Computed values

Within SCAN, a substitutional nitrogen impurity at the carbon site (NC) (site 3 of 4) in ordered Si$_{2.5}$Ge$_{0.5}$C$_{2}$ (Cm) (on 1 of 12 sublattice sites) is found to have a density of states within about 0.4 eV of the Fermi level of 0.128 states/eV per atom.

Within vdW-DF-C09, a sheet of CoTe2 (P-3m1) (1 layer) is found to have a work function of 4.84 eV.

A neutral vacant iridium site (VIr) (6-fold site) in Ir$_{7}$Sc$_{4}$Si$_{6}$ (Im-3m) (supercell of 34 atoms) was studied in r2SCAN meta-GGA, where its density of states within about 0.4 eV of the Fermi level equals 0.440 states/eV per atom.

Within DFT-LDA, W$_{3}$TaS$_{4}$Se$_{4}$ (P3m1) is found to have a density of states within about 0.4 eV of the Fermi level of 0.194 states/eV per atom.

Hf$_{3}$C$_{2}$N (C2/m) was studied in DFT (PBEsol), where its computed band gap equals 0.00 eV.

IrSbS(100) surface (Pmn2$_{1}$) (7.7 Å thick film) was studied in LAK, where its electron affinity equals 4.85 eV.

C49 hafnium disilicide(001) surface (7.3 Å thick film) was studied in DFT (PBEsol) (remark: doubtful), where its density of states within about 0.2 eV of the Fermi level equals 0.354 states/eV per atom.

A substitutional phosphorus impurity at the oxygen site (PO) in alpha-diiron trioxide (R-3c) (with 16.7% phosphorus) was studied in DFT (PBEsol) (remark: doubtful: two programs disagree under PBEsol), where its density of states within about 0.4 eV of the Fermi level equals 0.672 states/eV per atom.

LuAlO3 (R32) was studied in DFT (PBEsol), where its volume equals 11.0 Å³ per atom.

The (11-20) surface of Mg3ZnO4 (R-3m) (6.0 Å film) was studied in DFT (PBE), where its surface energy equals 1.87 J/m².

Within SCAN, CuCoSi$_{4}$ (R-3m) (+4.5% biaxial strain in the (0001) plane ({111} of the parent cubic lattice)) is found to have a density of states within about 0.4 eV of the Fermi level of 0.308 states/eV per atom.

Within DFT (PBEsol), InCaSb (R3m) is found to have a lattice constant a of 4.414 Å, a lattice constant c of 16.25 Å, a density of 5.025 g/cm³, a mean distance to the nearest neighbour of 3.021 Å and a mean distance from Sb to its 7 nearest neighbours of 3.125 Å.

Within AM05, PtTe (R-3m) is found to have a density of states within about 0.2 eV of the Fermi level of 0.474 states/eV per atom and a mean Fermi velocity of 7.661 10⁵ m/s.

Within DFT (PBEsol), Al$_{2}$CuCo(100) surface (Pmn2$_{1}$) (8.3 Å thick film) is found to have a surface energy of 1.57 J/m².

Within PW91, Y$_{2}$CaTeSe$_{3}$ (Pm) is found to have a computed band gap of 0.98 eV.

NbSi$_{2}$C$_{3}$ (Cmc2$_{1}$) was studied in MACE-MPA-0 (machine-learned potential), where its energy of formation equals 0.04 eV per atom.

GaInAsSb(11-20) surface (P3m1) (4.4 Å thick film) was studied in PBE+D3 (remark: doubtful: it includes the strain energy of another functional's geometry), where its surface energy equals 0.38 J/m².

InGa2Se2S (Cm) was studied in PBE0@PBE, where its computed band gap equals 2.13 eV.

The (11-20) surface of hexagonal La2O2S (P-3m1) (6.1 Å film) was studied in PBE+D3, where its ionization potential equals 3.85 eV.

Within SCAN, a sheet of Ge2SSe (under -1.2% of biaxial strain in its plane) is found to have a computed widest gap near the Fermi level of 1.342 eV and a computed gap between filled and empty levels of 1.342 eV.

Within rev-vdW-DF2, an atomically thin sheet of ordered SnS$_{0.5}$Se$_{1.5}$ (P2$_{1}$/m) (layer number N = 1) (remark: doubtful) is found to have an ionization potential of 6.30 eV.

AgSr$_{2}$O$_{4}$(001) surface (I4/mmm) (12.5 Å thick film) was studied in DFT-LDA (remark: doubtful: it includes the strain energy of another functional's geometry), where its surface energy equals 0.89 J/m².

In the lab, SnAuLi (P63/mmc) shows a = 4.671, c = 6.037 Å (X-ray diffraction). SnAuLi (P6$_{3}$/mmc) was studied in DFT (PBE), where its lattice constant a equals 4.743 Å and its lattice constant c equals 6.144 Å.

SnPbO$_{2}$ (R3m) was studied in HSE06@PBE, where its computed band gap equals 1.73 eV.